DFT results

| Crystal | Space group | System | Functional | Remark | Result | measured |
|---|---|---|---|---|---|---|
| monoclinic Sn₂NiCu₄Ag | Pm, No. 6 | - | DFT (PBEsol) | - | theoretical bandgap 0.00 eV | - |
| rutile SnO2 | P42/mnm | -1% biaxial strain in the (001) plane | HSEsol | - | theoretical bandgap 2.35 eV | unstrained SnO2 (P42/mnm): band gap 3.5 eV (approximate) |
| rhombohedral Ga₃PbCo₃Mn | R3, No. 146 | -2% (0001) biaxial strain | PW91 | - | largest atomic spin magnetic moment 3.015 μ_B | - |
| tetragonal ordered Ge₀.₅Si₀.₅C | P4̄m2, No. 115 | - | DFT-LDA | - | atomic volume 10.9 Å3/atom | - |
| orthorhombic Nb₃Zr | Cmmm, No. 65 | +2.4% (001) biaxial strain | LAK | - | density of states within about 0.2 eV of the Fermi energy 1.407 states/eV per atom; average electron speed at the Fermi level 3.765 10⁵ m/s | - |
| hexagonal SnAl₃IrMn₃ | P6̄m2, No. 187 | -2.4% biaxial strain parallel to (0001), zero out-of-plane strain | DFT (PBE) | - | net spin moment 0.65 Bohr magnetons per atom | - |
| tetragonal Al₁₂MoCrTi₂ | P4/mmm, No. 123 | uniaxial [100] strain of +2.25% | DFT (PBEsol) | - | atomic volume 15.2 Å3/atom | - |
| tetragonal Sn₂GeSiO₈ | I4̄, No. 82 | -0.8% (110) biaxial strain | DFT (PBEsol) | - | atomic volume 10.0 Å3/atom | - |
| wurtzite magnesia | - | +2% biaxial strain parallel to (101̄0), zero out-of-plane strain | PET-OMAD-S (machine-learned potential) | without LO-TO splitting | highest phonon wavenumber at q = 0 (without LO–TO splitting) 510 1/cm | unstrained MgO (rocksalt, Fm-3m): highest zone-centre phonon 396 cm⁻¹ (single crystal, 300 K, infrared spectroscopic ellipsometry) |
| ReO3-type titanium(III) fluoride | - | - | DFT (PBEsol) | - | atomic volume 14.9 Å3/atom | TiF3 (R-3c): volume 14.53 Å³/atom (diffraction) |
| orthorhombic AlB₃N₂As₂ | Pmm2, No. 25 | - | DFT (PBEsol) | - | conduction-band effective mass 0.46 mₑ | - |
| orthorhombic Sn₂AuNi₅ | Amm2, No. 38 | - | DFT (PBE) | - | ΔE_f -0.02 eV atom⁻¹ | - |
| gamma-silicon nitride | - | - | HSE06@PBE | - | theoretical minimum direct band gap 4.689 eV | band gap 4.8 eV (cubic spinel, powder, soft X-ray absorption and emission spectroscopy) |
| MnIr3 | Cmcm | +2% biaxial strain in the (001) plane | DFT (PBEsol) | - | maximum distance from Ir to its first-shell neighbors 2.803 Å; lattice strain perpendicular to the (001) planes -1.219 % | - |
| rhombohedral SnMg₂SiO₆ | R3, No. 146 | - | DFT (PBEsol) | - | directionally averaged hole effective mass (harmonic mean) 2.117 mₑ | - |
| hexagonal ZrMoN₂ | P6̄m2, No. 187 | - | DFT-LDA | - | density of states within about 0.2 eV of the Fermi energy 0.508 states/eV per atom | - |
| wurtzite Si₀.₅Ge₀.₅ | P6₃mc, No. 186 | - | DFT-LDA | without LO-TO splitting | highest phonon wavenumber at q = 0 (without LO–TO splitting) 409 1/cm | Si0.5Ge0.5 (diamond-type random alloy, Fd-3m): highest zone-centre phonon 490 cm⁻¹ (film, 300 K, Raman scattering) |
| LuFe2O4 | C2/m | - | PW91 | - | largest atomic spin magnetic moment 3.633 μ_B | - |
| tetragonal PtCoFe₆ | P4/mmm, No. 123 | +0.8% (100) biaxial strain | EAM (force field) | - | elastic strain energy 1.694 meV atom⁻¹; average in-plane stress (tensile positive) 2.902 GPa | - |
| trigonal Li₂Na₂TeSe₃ | P3m1, No. 156 | at a pressure of 1 GPa | DFT (PBE) | - | ΔV/V_0 -3.710 % | - |
| rhombohedral ZnK₄P₂ | R3̄m, No. 166 | - | HSE06@PBE | - | theoretical bandgap 1.69 eV | - |
| TlSe-type In₀.₅Ga₀.₅Se | - | +0.75% (110) biaxial strain | PET-OMat-S (machine-learned potential) | - | atomic volume 27.1 Å3/atom | - |
| orthorhombic Ga₄TaHf | Pmmm, No. 47 | - | PET-OMat-S (machine-learned potential) | - | atomic volume 17.3 Å3/atom | - |
| tetragonal AuBr (gold monobromide) | P4₂/ncm, No. 138 | +2.4% (001) biaxial strain | MACE-MPA-0+D3(BJ) (machine-learned potential) | - | atomic volume 27.9 Å3/atom | unstrained AuBr (P42/ncm): volume 28.02 Å³/atom (diffraction) |
| trigonal GaSrGeH | P3m1, No. 156 | - | DFT (PBE) | - | atomic volume 19.7 Å3/atom | - |
| anti-Ruddlesden-Popper Sr₄P₂O | I4/mmm, No. 139 | +4.5% biaxial strain parallel to (001), zero out-of-plane strain | DFT (PBE) | doubtful | elastic strain energy 36.79 meV atom⁻¹ | - |
| wurtzite beryllium telluride | - | - | PET-MAD-S 1.6+D3(BJ) (machine-learned potential) | - | K_0 57 GPa | BeTe (zinc blende (B3), F-43m): bulk modulus 66.8 GPa (powder, 300 K) |
| hcp elemental silver | P6₃/mmc, No. 194 | - | DFT (PBE) | - | atomic volume 17.9 Å3/atom | volume 17.81 Å³/atom (diffraction) |
| wurtzite indium(III) arsenide | P6₃mc, No. 186 | - | GFN1-xTB (tight binding) | - | atomic volume 28.1 Å3/atom | InAs (F-43m): volume 27.79 Å³/atom (diffraction) |
| ScBN2 | P3m1 | on the lattice of AlBN2 | DFT (PBE) | - | theoretical minimum direct band gap 1.738 eV | - |
| trigonal Al₃P₂As | P3m1, No. 156 | - | WC | - | directionally averaged hole effective mass (harmonic mean) 0.306 mₑ; modulus of rigidity (Hill average) 43.54 GPa; modulus of elasticity (Hill average) 111.0 GPa; single-crystal elastic constant C11 148.8 GPa; single-crystal elastic constant C12 53.46 GPa | - |
| orthorhombic ordered Sn₀.₂₅Ge₀.₁₂₅Si₀.₆₂₅ | Cmm2, No. 35 | - | GFN1-xTB (tight binding) | - | atomic volume 23.6 Å3/atom | - |